formula	symmetry	case	functional	remark	result	experiment
MgYPdGa	F-43m	-	DFT (LDA)	-	formation energy per atom -0.67 eV atom⁻¹	-
Ag2NiO2	R-3m	-	HISS	doubtful: it relaxed to a cell whose proportions differ from the given one's by over 8%	density of states within about 0.2 eV of the Fermi energy 0.264 states/eV per atom; spin polarisation in the vicinity of the Fermi level 75.02 %; max. atomic spin moment m<sub>s</sub> 1.623 μ_B	-
MgGe2HgTe4	P2/m	on the lattice of MgSn2HgTe4	DFT (PBEsol)	-	mean NN distance 3.023 Å; average nearest-neighbor distance at the 6-coordinate Ge site 3.035 Å	-
zincblende zinc selenide	-	-2% (110) biaxial strain	DFT (r2SCAN)	-	ρ 5.404 g/cm3; mean NN distance 2.426 Å; min. Se–1NN distance 2.426 Å; distance from Se to its farthest first-shell neighbor 2.442 Å; lattice strain perpendicular to the (110) planes 1.613 %	unstrained ZnSe (cubic, F-43m): density 5.266 g/cm³ (300 K)
Sn<sub>7</sub>Ge	Cm	under 4 GPa pressure	PET-OMat-S (machine-learned potential)	-	volume per atom 32.1 Å³ per atom	-
As<sub>2</sub>ZrO<sub>5</sub>	Cmc2<sub>1</sub>	-	DFT (r2SCAN)	-	electron effective mass 1.02 m_0	-
LaCo<sub>2</sub>Al	R-3m	in the LaPd<sub>2</sub>Al lattice	DFT (r2SCAN)	-	min. optical phonon freq. at Γ (imag. as negative) 58.65 cm^-1	-
LaSH	P63/mmc	-	DFT (r2SCAN)	-	electron effective mass 0.46 m_0	-
MoWTe<sub>4</sub>	P-6m2	superlattice period 1 + 1	r²SCAN+rVV10	-	formation energy per atom -0.19 eV atom⁻¹	-
BaCaGeBi	Pmmm	-	PBEsol+D3(BJ)	-	density of states within about 0.2 eV of the Fermi energy 0.542 states/eV per atom; average Fermi velocity 6.892 10⁵ m/s	-
Hf<sub>4</sub>Si<sub>2</sub>AsPTe<sub>4</sub>	I-42m	-	rev-vdW-DF2	doubtful: it includes the strain energy of another functional's geometry	formation energy per atom -0.78 eV atom⁻¹	-
PbCd<sub>2</sub>ZnSe<sub>4</sub>	Pm	-1.2% (001) biaxial strain	DFT (r2SCAN)	-	volume per atom 28.1 Å³ per atom	-
InAlTe<sub>2</sub>	Cc	-	DFT (PBEsol)	-	ρ 5.511 g/cm3; mean NN distance 2.787 Å; length of lattice vector a 10.60 Å; cell parameter along the b axis 8.460 Å; length of lattice vector c 6.984 Å; conventional-cell β 130.2 deg	-
In<sub>4</sub>LiI<sub>5</sub>	R-3m	-	PET-OMat-S (machine-learned potential)	-	volume per atom 40.0 Å³ per atom	-
Ru<sub>3</sub>Ga	I4/mmm	-	DFT (r2SCAN)	-	calculated band gap E<sub>g</sub> 0.00 eV	-
BaSi<sub>2</sub> (barium disilicide)	P4<sub>3</sub>32	-	PBEsol+D3	-	volume per atom 24.4 Å³ per atom	BaSi2 (P-3m1): volume 25.20 Å³/atom (diffraction)
MoZr<sub>2</sub>N	Immm	-	hybrid DFT (HSE06)	-	min. optical phonon freq. at Γ (imag. as negative) 131.0 cm^-1	-
Pb<sub>5</sub>S<sub>2</sub>Se<sub>3</sub>	I4/mmm	+1.5% (001) biaxial strain	hybrid DFT (HSE06)	-	lattice strain perpendicular to the (001) planes -0.344 %	-
Cd<sub>2</sub>SeTe	I-42d	-	MS1	-	volume per atom 32.0 Å³ per atom	-
TaVCrRu	P4mm	-	hybrid DFT (HSE06)	-	formation energy per atom -0.17 eV atom⁻¹	-
Ga<sub>4</sub>Al<sub>3</sub>N<sub>7</sub>	R3m	-	HISS	-	calculated band gap E<sub>g</sub> 4.60 eV	-
Mn<sub>3</sub>Co	Pm-3m	-	MEAM (force field)	-	G<sub>H</sub> 46.95 GPa; modulus of elasticity (Hill average) 128.0 GPa; C11 193.1 GPa; C12 137.2 GPa; C44 66.51 GPa; polycrystalline Poisson's ratio ν (Hill average) 0.363	-
Hf<sub>2</sub>AlC	R-3m	-	PET-OMAD-S (machine-learned potential)	-	volume per atom 16.3 Å³ per atom	-
Ba<sub>2</sub>Ge	Fm-3m	-	DFT (PBEsol)	-	polycrystalline Poisson's ratio ν (Hill average) 0.305; polycrystalline longitudinal elastic wave velocity v<sub>l</sub> 2.773 km/s; transverse acoustic velocity v<sub>T</sub> in polycrystalline form 1.469 km/s; Debye temperature from elastic constants 142.4 K	-
SrIrRhO<sub>6</sub>	P312	-	PBEsol+SOC	doubtful	calculated band gap E<sub>g</sub> 0.00 eV	-
Mg<sub>4</sub>CuZn	I422	-	DFT (r2SCAN)	-	ρ 3.380 g/cm3; mean NN distance 2.709 Å; average nearest-neighbor distance at the 10-coordinate Zn site 2.733 Å	-
SbNO	P3<sub>2</sub>	-	hybrid DFT (HSE06)	-	calculated smallest direct gap 2.460 eV	-
Ge4STe3	C2/m	-	DFT (PBEsol)	doubtful: the gap is so narrow that the bands may be inverted	orientationally averaged effective hole mass (harmonic average) 0.113 m_0	-
Mn<sub>2</sub>CoPt	P4/mmm	-	optB86b-vdW	-	volume per atom 11.9 Å³ per atom	-
In2GaAlP3Sb	Cm	+2% biaxial strain in the (001) plane	DFT (PBEsol)	-	calculated smallest direct gap 0.296 eV	-
Al<sub>3</sub>InN<sub>2</sub>PAs	P1	-	DFT (LDA)	-	mixing energy relative to In<sub>4</sub>N<sub>2</sub>PAs and Al<sub>4</sub>N<sub>2</sub>PAs in the I-4 structure -5.192 meV atom⁻¹	-
Li<sub>4</sub>RaSb<sub>2</sub>	R-3m	-1% (0001) biaxial strain	DFT (PBEsol)	-	volume per atom 24.4 Å³ per atom	-